With LDA, we obtain for GeSi7 in P-43m (-0.75% biaxial strain in the (001) plane) a calculated min. direct gap of 0.208 eV.

Calculations on Ga2AlP3 in P3m1 with HSE06@PBE yield a calculated min. direct gap of 2.601 eV.

Calculations on K5NaSe3 in P-62m, #189 (using the Rb5NaSe3 cell parameters) with PBE yield a calculated min. direct gap of 1.054 eV.

Calculations on FeSi-type RuSi in P213, #198 (+1.5% isotropic strain within the (110) plane) with PBE0@PBE (remark: doubtful: the step to a band edge, which was taken from another method's bands, may not hold here) yield a calculated min. direct gap of 0.928 eV. Measurements on unstrained RuSi (P213) find a band gap of 0.31 eV (activated resistivity).

With mBJ, we obtain for LiPO3 in R-3c, #167 a calculated min. direct gap of 6.784 eV.

Calculations on LiNO3 in R-3c, #167 with HSE06@PBE yield a calculated min. direct gap of 5.602 eV.

Calculations on SnGe3Se3Te in Pm, #6 with HSE06@PBE yield a calculated min. direct gap of 0.841 eV.

Calculations on Zn5SSe4 in R3m, #160 (+1% (0001) biaxial strain, out-of-plane dimension fixed) with PBEsol yield a calculated min. direct gap of 1.222 eV. In the lab, ZnS0.2Se0.8 (P63mc) shows a band gap of 2.84 eV (nanostructure, UV-vis absorption edge).